Li2HfTeO6 (R3): calculated and measured properties

Lattice constant a: calculated: HSE06 5.15 Å; r2SCAN 5.14 Å | experiment: 5.164 Å (powder XRD); 5.162 Å (295 K, powder XRD)
Band gap: calculated: revTPSS 3.39 eV; r2SCAN 3.96 eV; LDA 3.22 eV; G0W0 from r²SCAN 5.95 eV; DD-r²SCANH with spin-orbit coupling 6.38 eV; r²SCAN+rVV10 4.00 eV; r²SCAN+D3 4.05 eV; HSE06 5.15 eV; PBEsol 2.99 eV; r²SCANh 5.02 eV; GW (G0W0 from PBE) 5.63 eV; QSGW with the vertex 6.59 eV | experiment: 3.98 eV (powder)
Lattice constant c: calculated: HSE06 13.81 Å; r2SCAN 13.78 Å | experiment: 13.782 Å (powder XRD)